{"formula": "SiO2", "sg": "Pna21", "xc": "Tersoff (force field)", "volume [Å³/atom]": 16, "experiment": "SiO2 (P3221): volume 12.57 Å³/atom (diffraction)"}
{"formula": "fcc Pd", "xc": "DFT (r2SCAN)", "lattice constant a [Å]": 3.907, "density [g/cm³]": 11.85, "mean distance to the nearest neighbour [Å]": 2.763, "mean distance from Pd to its 12 nearest neighbours [Å]": 2.763, "experiment": "a = 3.89 Å (native mineral), density 12 g/cm³ (near STP)"}
{"formula": "CsRbI2", "case": "(11-20) film, about 11 Å thick ({110} on the underlying cubic axes)", "xc": "DFT (PBE)", "electron affinity [eV]": 1.8}
{"formula": "ZrSnTe₄ (zirconium tin telluride)", "sg": "No. 10", "xc": "rev-vdW-DF2", "volume [Å³/atom]": 33}
{"formula": "PtNiSi₂ (platinum nickel silicide)", "sg": "No. 31", "case": "(100) surface, film 3.5 angstroms in thickness", "xc": "SevenNet-0 (machine-learned potential)", "surface energy [J/m2]": 1.2}
{"formula": "ordered InP₀.₃₇₅As₀.₆₂₅", "sg": "No. 6", "case": "V_As[0] (site 2 of 5), supercell size: 32 atoms, reference: pure elements", "xc": "PET-MAD-S 1.6 (machine-learned potential)", "formation energy [eV]": 2.7}
{"formula": "SrCuMnAs2", "sg": "I-4m2", "case": "(100) surface, 4.0 Å film", "xc": "DFT (PBEsol)", "mean distance to the nearest neighbour [Å]": 2.489, "distance between the film's outermost nuclei [Å]": 5.171, "shortest distance between two atoms [Å]": 2.302}
{"formula": "ZrSe2", "sg": "Pca21", "case": "(100) surface, 6.7 Å film", "xc": "HSE06@PBE", "theoretical smallest direct gap [eV]": 1.732, "experiment": "bulk ZrSe2 (P-3m1): smallest direct gap 1.61 eV"}
{"formula": "CoAl", "sg": "R-3m", "xc": "SevenNet-0 (machine-learned potential)", "volume [Å³/atom]": 12}
{"formula": "InGaAl₂O₆ (indium gallium aluminum oxide)", "sg": "No. 8", "xc": "PW91", "formation energy [eV/atom]": -2.3}
{"formula": "Ga₄N₂PAs", "sg": "No. 156", "case": "V_N[0] (site 2 of 2), cell size N_atoms = 32", "xc": "DFT (PBEsol)", "density of states within about 0.4 eV of the Fermi level [states/eV per atom]": 0.131}
{"formula": "YTh₃ intermetallic", "sg": "No. 221", "xc": "r²SCAN+D3(BJ)", "remark": "doubtful", "mean Fermi velocity [10⁵ m/s]": 3.709}
{"formula": "YSc₃AlInN₆", "sg": "No. 25", "xc": "PET-OMat-S (machine-learned potential)", "remark": "doubtful: the cell and its end members may not have kept one structure", "energy of mixing from YSc3In2N6 and YSc3Al2N6 in the Pmm2 structure [meV/atom]": 36.87}
{"formula": "TaMoCN", "sg": "P3m1", "case": "(11-20) surface, 5.9 Å film", "xc": "DFT (PBE)", "work function [eV]": 3.8}
{"formula": "HfWN2", "sg": "P-6m2", "case": "Cl substituting for N, 1 in 18", "xc": "rev-vdW-DF2", "density of states within about 0.4 eV of the Fermi level [states/eV per atom]": 0.271}
{"formula": "Ti₂CoNiSi₂ (titanium cobalt nickel silicide)", "sg": "No. 31", "case": "Ni_Ti[0] (site 2 of 2), cell size N_atoms = 24", "xc": "DFT (PBEsol)", "remark": "doubtful: the average over energy may be far from the value at the Fermi level itself, and can even change the other way", "density of states within about 0.4 eV of the Fermi level [states/eV per atom]": 0.787}
{"formula": "VSnS4", "sg": "C2/m", "xc": "PBE+D3(BJ)", "volume [Å³/atom]": 20}
{"formula": "InSb (indium antimonide)", "case": "(110) film, approximately 9 Å thick, with As on the outermost Sb sites", "xc": "r²SCAN+rVV10", "ionization potential [eV]": 4.9}
{"formula": "SrTiO₃ (strontium titanium oxide)", "sg": "No. 38", "case": "V_Sr[0], supercell size: 40 atoms, reference: pure elements", "xc": "DFT (PBEsol)", "formation energy [eV]": 8.8}
{"formula": "ordered PdGe₀.₅Si₀.₅", "sg": "No. 31", "case": "(100) surface, film 5.2 angstroms in thickness", "xc": "PET-OMAD-S (machine-learned potential)", "surface energy [J/m2]": 1.4}
{"formula": "MgCdZn₄S₄Se₂", "sg": "No. 21", "xc": "DFT (PBE)", "electron effective mass [m_e]": 0.15}
{"formula": "Ga4AlP2As3", "sg": "R3m", "case": "(11-20) surface, 7.9 Å film", "xc": "PET-OMat-S+D3(BJ) (machine-learned potential)", "surface energy [J/m2]": 0.9}
{"formula": "Rh₂Al₉ intermetallic", "sg": "No. 14", "xc": "DFT (LDA)", "remark": "doubtful: it includes the strain energy of another functional's geometry", "formation energy [eV/atom]": -0.5}
{"formula": "MoPt2-type VPt₂", "case": "(001) surface, film 16.8 angstroms in thickness", "xc": "DFT (PBEsol)", "surface energy [J/m2]": 2.6}
{"formula": "monoclinic LiBO₂", "case": "(010) surface, film 6.6 angstroms in thickness", "xc": "DFT (r2SCAN)", "surface energy [J/m2]": 0.7}
{"formula": "CdHg₂Zn₂Te₅ (cadmium mercury zinc telluride)", "sg": "No. 44", "case": "(010) surface, film 6.7 angstroms in thickness", "xc": "DFT (r2SCAN)", "surface energy [J/m2]": 0.2}
{"formula": "Cu2InAlO4", "sg": "C2/m", "xc": "DFT (PBEsol)", "remark": "without LO-TO splitting", "highest zone-center phonon [cm-1]": 710}
{"formula": "Cs2AgInBrCl5", "sg": "I4mm", "xc": "DFT (PBEsol)", "density [g/cm³]": 4.309, "mean distance to the nearest neighbour [Å]": 2.788, "lattice constant a [Å]": 7.363, "lattice constant c [Å]": 10.60, "mean distance from Cl to its 2 nearest neighbours [Å]": 2.601, "mean distance from Br to its 2 nearest neighbours [Å]": 2.715}
{"formula": "MgSiO₃", "sg": "No. 62", "case": "(001) surface, film 9.7 angstroms in thickness", "xc": "DFT (PBEsol)", "electron affinity [eV]": 3.4}
{"formula": "alpha-Sr₂VO₄", "case": "(001) surface, film 18.9 angstroms in thickness", "xc": "PET-OMat-S (machine-learned potential)", "surface energy [J/m2]": 0.6}
{"formula": "rutile VO2", "sg": "P42/mnm", "case": "(001) surface, 4.3 Å film", "xc": "DFT (r2SCAN)", "electron affinity [eV]": 5.1}
{"formula": "NiFe intermetallic", "sg": "No. 187", "case": "(11-20) surface, film 7.4 angstroms in thickness", "xc": "DFT (PBEsol)", "magnetic moment [μB/atom]": 1.7}